DFT results

## monoclinic Pt$_{3}$TiSi$_{4}$ (Pm, #6), under biaxial strain of +1.5% in the (001) plane
GGA-PBE results
atomic volume: 15.8 Å3/atom

## hexagonal Pd$_{6}$GeSi$_{2}$ (P-62m, #189)
MACE-MPA-0 (machine-learned potential) results
lowest zone-center optical phonon frequency (negative if imaginary): 27.60 cm-1

## Mn2STe (P21/m), -0.8% uniaxial strain along [001]
GGA-PBE results
atomic volume: 20.0 Å3/atom

## rhombohedral Co$_{3}$RuSi$_{4}$ (R3, #146)
GGA-PBE results
atomic volume: 11.6 Å3/atom

## BaSrCrBiO6 (F-43m)
LDA+U results
electronic density of states near the Fermi level (within about 0.2 eV): 0.601 states/eV per atom
degree of spin polarisation around E$_{F}$: 81.41 %
maximum local spin moment: 1.533 Bohr magnetons

## trigonal Hg$_{5}$CoO$_{6}$ (P3m1, #156)
GGA-PBEsol results
ΔE$_{f}$: -0.27 eV per atom

## MoReS2Se2 (Pm)
TPSS results
remark: doubtful: it includes the strain energy of another functional's geometry
ΔE$_{f}$: -0.49 eV per atom

## trigonal SnAsBr (P3m1, #156)
r2SCAN+rVV10 results
ΔE$_{f}$: -0.33 eV per atom

## orthorhombic WHfO$_{5}$ (Pmc2$_{1}$, #26)
GGA-PBEsol results
ΔE$_{f}$: -2.53 eV per atom

## tetragonal NbHfC$_{2}$ (P4/mmm, #123), under biaxial strain of +1.6% in the (100) plane
WC results
electronic density of states near the Fermi level (within about 0.2 eV): 0.315 states/eV per atom
⟨v$_{F}$⟩: 6.806 10⁵ m/s

## Sn$_{2}$TiZrSe$_{8}$, isolated sheet
LAK results
ionisation energy: 6.18 eV

## orthorhombic ordered Hf$_{0.5}$Zr$_{0.5}$O$_{2}$ (Cmmm, #65), 4 GPa
SevenNet-0+D3(BJ) (machine-learned potential) results
atomic volume: 12.6 Å3/atom

## orthorhombic TiBaS$_{2}$H$_{2}$ (Pmm2, #25)
PET-OMat-S (machine-learned potential) results
bulk elastic modulus: 74 GPa

## orthorhombic Sb$_{3}$N$_{5}$ (Cmcm, #63)
GGA-PBEsol results
maximum distance from N to its first-shell neighbors: 2.269 Å

## Sc2InN3 (C2/m), -1.5% uniaxial strain along [001]
PET-OMat-S (machine-learned potential) results
atomic volume: 11.9 Å3/atom

## B2 FeCo (Pm-3m)
GGA-PBEsol results
atomic volume: 11.1 Å3/atom
measured: volume 11.66 Å³/atom (diffraction)

## rhombohedral Pb$_{3}$Si$_{3}$WO$_{12}$ (R3, #146)
CHGNet 0.3.0 (machine-learned potential) results
lowest zone-center optical phonon frequency (negative if imaginary): 34.48 cm-1

## CoNiCu2 (P3m1), -0.8% biaxial strain in the (0001) plane
EAM (force field) results
strain energy: 1.561 meV per atom
average in-plane stress (tensile positive): -2.778 GPa

## cubic RbAu (rubidium auride) (Pm-3m, #221), under biaxial strain of +2.25% in the (001) plane
RPBE results
strain energy: 2.534 meV per atom
average in-plane stress (tensile positive): 0.437 GPa

## trigonal GeSi$_{5}$C$_{5}$Sn (P3m1, #156), under biaxial strain of +1% in the (0001) plane, other dimensions fixed
GFN1-xTB (tight binding) results
electronic density of states near the Fermi level (within about 0.4 eV): 0.069 states/eV per atom
strain energy: 3.280 meV per atom
average in-plane stress (tensile positive): 3.885 GPa

## MgCdZn2O4 (P3m1)
HSE06@PBE results
calculated direct gap E$_{g}$,dir: 1.906 eV

## tetragonal CoMnEuAs$_{2}$ (I-4m2, #119), -1.2% [110] uniaxial strain
SevenNet-0 (machine-learned potential) results
atomic volume: 17.8 Å3/atom

## Sn$_{3}$SSe$_{5}$, isolated sheet, +2% in-plane biaxial strain
HSE03 results
remark: doubtful
ionisation energy: 6.62 eV

## tetragonal CuS (cupric sulfide) (P4$_{2}$/mmc, #131)
MACE-MPA-0 (machine-learned potential) results
atomic volume: 18.0 Å3/atom
measured: CuS (P63/mmc): volume 17.01 Å³/atom (diffraction)